First-principles data

crystal & symmetry & case & theory & remark & result & expt. \\
\hline
AgBi2F8 & C2/m & - & PBEsol & without LO-TO splitting & maximum zone-center phonon frequency (no LO-TO splitting) 391 cm^-1 & - \\
GaIn2La3 & P-3m1 & (11-20)-plane biaxial strain: +1.6%, cell clamped out of plane & r2SCAN+rVV10 & - & density of states N(E) averaged over approximately EF ± 0.2 eV 0.468 states/eV per atom; strain-induced change in total energy 6.043 meV/atom; mean in-plane stress (negative in compression) 1.978 GPa & - \\
Co5Ni7 & Cmmm & - & MACE-MPA-0 (machine-learned potential) & - & minimum optical phonon frequency ω_min at the Γ point (imaginary modes negative) 112.5 cm^-1 & - \\
HfLaO6Sb & P312 & - & SevenNet-0 (machine-learned potential) & - & single-crystal elastic constant C44 50.66 GPa; isotropic Poisson ratio (VRH) 0.322; longitudinal wave speed cL in a polycrystal 5.361 km/s; transverse elastic wave velocity in the polycrystal 2.745 km/s; elastic Debye temperature θD 374.1 K & - \\
cubic perovskite MoO3Sr & - & - & HSE06 & - & calculated band gap 0.0 eV & - \\
F3In2 & C2/m & - & vdW-DF & doubtful: it includes the strain energy of another functional's geometry & formation enthalpy -2.2 eV per atom & - \\
CdSeSnTe & - & 2D sheet, biaxial in-plane strain ε = +2% & WC & - & calculated minimum vertical band gap 0.689 eV & - \\
LaCoSi2 & Cmcm & - & HSE06 & - & magnetization M 0.2 Bohr magnetons per atom & - \\
CH3N3O2Se & P-1 & at a pressure of 8 GPa & PET-OMat-S+D3(BJ) (machine-learned potential) & - & minimum optical phonon frequency ω_min at the Γ point (imaginary modes negative) 65.76 cm^-1 & - \\
Ce2Ir3PdSi4 & P-4m2 & at a pressure of 10 GPa & PBEsol & doubtful & magnetization M 0.0 Bohr magnetons per atom & - \\
rock-salt PSc & Fm-3m & - & BLYP & - & mean atomic volume 20 Å3/atom & volume 18.74 Å³/atom (diffraction) \\
SiH4 & C2/c & - & PBEsol+D3 & doubtful: it relaxed to a cell whose proportions differ from the given one's by over 8% & calculated band gap 5.1 eV & - \\
Cd3PbTe4 & Pm-3m & - & MACE-MPA-0 (machine-learned potential) & - & polycrystalline shear modulus in the Voigt-Reuss-Hill approximation 18.33 GPa; Young's modulus E in the Hill approximation 47.79 GPa; single-crystal elastic constant C11 74.22 GPa; single-crystal elastic constant C12 23.66 GPa; single-crystal elastic constant C44 14.76 GPa; isotropic Poisson ratio (VRH) 0.303 & - \\
MoCo4Al5 & P4/mmm & -3% biaxial strain in the (100) plane, other dimensions held & MACE-MPA-0 (machine-learned potential) & - & strain-induced change in total energy 28.62 meV/atom; mean in-plane stress (negative in compression) -13.66 GPa & - \\
Li5PTe & P4/mmm & - & LDA & - & formation enthalpy -0.8 eV per atom & - \\
Y2TiIrSi2 & P-4m2 & on the lattice of Y2TiCoSi2 & r2SCAN & - & mean distance to the closest neighbouring atom 2.690 angstrom; mean bond length between the Ir site and its 8 nearest neighbours 2.686 angstrom & - \\